Simulation summary

DFT (r2SCAN) predicts that CaGdTiNbO7 in Imma has a magnetization M of 0.00 μB per atom.
DFT (r2SCAN) gives MgMn3N in Pm-3m a cell volume per atom of 13.0 Å3/atom.
r²SCAN+U gives Na6Cu3Ti2GeO12 in C2/m an E_form of -2.00 eV/atom.
AFQMC on the volume (against r²SCAN) predicts that SiTe2 in I-42d has a volume correction ΔV/V from AFQMC of -5.7 %.
Boltzmann equation in r²SCAN+rVV10 predicts that half-Heusler TaCoSn in F-43m (temperature: 300) has a direction-averaged lattice thermal conductivity κL at 300 K from dispersion-corrected r2SCAN of 24.6 W/mK, a κ_lat along the lowest-conductivity axis (T = 300 K, BTE, r²SCAN) of 24.61 W/mK, a ratio of maximum to minimum directional lattice thermal conductivity at 300 K from the Boltzmann transport equation with the r2SCAN functional of 1.00, a mean relative phonon linewidth at 300 K (BTE, r2SCAN) of 0.50 % and a relative coherence contribution to the lattice thermal conductivity at 300 K (BTE, r2SCAN) of 0.00 %. Measurements on TaCoSn (F-43m) find a thermal conductivity of 5.7 W/(m K) (300 K, less the electrons' part).
r²SCAN+U predicts that Bi7ScMo6O30 in R-3 has a volumetric mass density of 7.19 g/cm3 and a signed distance to the hull of all other phases (positive above) of 61 meV atom⁻¹.
DFT (r2SCAN) gives B2 NiGa a volumetric mass density of 8.95 g/cm3, a signed distance to the hull of all other phases (positive above) of 41 meV atom⁻¹, a crystal binding energy relative to isolated atoms of 4.11 eV/atom and a DOS at the Fermi level of 0.40 per eV per atom.
hybrid DFT (HSE06) predicts that AlGe8Sb in Pmn2_1 has a theoretical VBM–CBM gap of 0.73 eV.
DFT (r2SCAN) predicts that CaPdO3 in Cmcm has a cell volume per atom of 11.2 Å3/atom.
DFT (r2SCAN) predicts that Ca4NdO5 in I4/m has an E_form of -3.11 eV/atom.
DFT (r2SCAN) gives the (001) surface plane of Ge4Si5O18 in C2 a surface energy of 0.63 J/m2.
fully quasi-harmonic phonons in HSE06 (with r²SCAN's k-mesh correction) gives Sr2Ca2Dy2NiAl2O11 in C2/m a full-QHA orientation-averaged linear expansion coefficient αL at 300 K with the HSE06 hybrid functional of 12.7 ×10⁻⁶ K⁻¹.
DFT (r2SCAN) gives Ni6GeSiB in P-6 a shear modulus μ of 81 GPa and a modulus of elasticity of 216 GPa.
HSE06 with spin-orbit coupling where it matters, averaged at 300 K, over all directions gives TlAlF4 in P4/mmm an avg. mh* at the HSE06 level of 1.53 m0.
DFT (r2SCAN) gives Sr4PbO5 in I4 an incompressibility of 88 GPa.
AMSET without the carriers' screening of phonons (r²SCAN's bands fitted to HSE06's, with spin-orbit coupling) predicts that Cu6HfTaTe7I in Cm has a fraction of electron scattering due to polar phonons in the pure crystal at 300 K of 78 %, an AMSET n-type PF_best/PF_worst at 300 K and the optimal doping for the best axis of 2.9, a maximum n-type power factor along the best axis at 300 K (AMSET) of 27.0 μW/(cm K²), an electron conductivity σn at 300 K (10¹⁹ electrons/cm³, AMSET) of 50 S/cm and an AMSET-calculated mobility at 300 K for an electron concentration of 10¹⁹ cm⁻³ of 31 cm²/(V s).
HSEsol predicts that LaTaO4 in C2/c (remark: without LO-TO splitting) has a highest phonon wavenumber at q = 0 (without LO–TO splitting) of 822 cm⁻¹. Experimentally, LaTaO4 (P21/c) has a highest zone-centre phonon of 832 cm⁻¹ (polycrystal, 97.5% dense, infrared reflectivity fit).
DFT (r2SCAN) gives the (0001) surface plane of Mg3Al2B8O in R-3m a work function φ of 4.04 eV.
Boltzmann equation in the hybrid HSE06+D3 predicts that Si2AsP in P-6m2 (temperature: 300) has an average lattice thermal conductivity at 300 K from the Boltzmann transport equation (HSE06) of 58.81 W/mK, a HSE06 Boltzmann-transport lattice thermal conductivity κl along the poorest-conducting direction at 300 K of 2.88 W/mK, a max/min LTC anisotropy at 300 K (DFT-HSE06 + BTE) of 30.11, a mode-averaged relative phonon linewidth ⟨Γ/ω⟩ (HSE06 + BTE, 300 K) of 0.35 % and a proportion of lattice thermal conductivity due to interband phonon tunnelling at 300 K (Boltzmann transport, HSE06) of 0.10 %.
DD-RSH-CAM predicts that normal spinel MgAl2O4 has a theoretical VBM–CBM gap of 9.32 eV.
r²SCAN's bands fitted to HSE06's (with spin-orbit coupling) predicts that CsCdIBr2 in P4/mmm (temperature: 600, bands: hse06, doping: 21) has a bandgap of the input band structure (HSE06 with spin-orbit coupling, negative if the bands overlap) of 1.08 eV.
r²SCAN+U gives Ti4O5 in I4/m a shear modulus μ of 100 GPa and a modulus of elasticity of 253 GPa.
phonons at Γ and the response to a field (r²SCAN) gives Ru2ZnIn4Sn in P42/m (temperature: 600, bands: hse06, carriers: holes, doping: 19) a relative permittivity εr (static, AMSET input) of 36.5 and an effective polar-optical-phonon (POP) energy of 23 meV.
r²SCAN+rVV10 gives In4AsP3 in P6_3mc a shear modulus μ of 32 GPa and a modulus of elasticity of 83 GPa.